Computed values

- Y2C (R-3m): PBEsol volume per atom 22.3 Å^3/atom [measured: volume 22.71 Å³/atom (diffraction)]
- TaCoSi (P-62m): r2SCAN+rVV10 maximum local magnetic moment 0.60 μ_B, saturation magnetization 0.18 T, absolute value of the spin polarization at EF 24 %, FM stabilisation energy against the most favourable competing order 3 meV per magnetic atom